{"compound": "CrBiO₃", "space_group": "Pm3̄m, no. 221", "method": "r2SCAN+rVV10", "remark": "not the ground state", "atomic volume [Å3/atom]": 11.4, "experiment": "CrBiO3 (C2/c): volume = 11.77 Å³/atom (50 K, diffraction)"}
{"compound": "Lu₂NiIrAl₄", "space_group": "Amm2, no. 38", "system": "biaxially strained by +1.5% in the (010) plane", "method": "PBEsol", "atomic volume [Å3/atom]": 17.5}
{"compound": "BaTa₂Se₂S₄", "space_group": "Cm, no. 8", "system": "under 0.5 GPa pressure", "method": "MACE-MPA-0 (machine-learned potential)", "atomic volume [Å3/atom]": 27.9}
{"compound": "KIrF₆", "space_group": "R3̄m, no. 166", "method": "r2SCAN", "atomic volume [Å3/atom]": 14.9}
{"compound": "WCo2Ni", "space_group": "P4/mmm", "method": "PBEsol", "atomic volume [Å3/atom]": 11.3}
{"compound": "Na₂LiAg₃C₆", "space_group": "R32, no. 155", "method": "BEEF-vdW", "atomic volume [Å3/atom]": 20.9}
{"compound": "Ba2AlBiO6", "space_group": "Fm-3m", "method": "SOGGA", "atomic volume [Å3/atom]": 13.2}
{"compound": "Y₅BSe₄", "space_group": "I4/m, no. 87", "method": "PBEsol", "atomic volume [Å3/atom]": 22.3}
{"compound": "BeCu₂SiS₄", "space_group": "I4̄, no. 82", "method": "r2SCAN+D3(BJ)", "atomic volume [Å3/atom]": 16.3}
{"compound": "Ru₉Pt", "space_group": "P6̄m2, no. 187", "method": "r2SCAN", "atomic volume [Å3/atom]": 13.7}
{"compound": "VGaF3", "space_group": "Pm-3m", "system": "+1% biaxial strain in the (001) plane", "method": "PBEsol", "atomic volume [Å3/atom]": 13.7}
{"compound": "CrPSe₄", "space_group": "C2/m, no. 12", "method": "rev-vdW-DF2", "atomic volume [Å3/atom]": 21.1}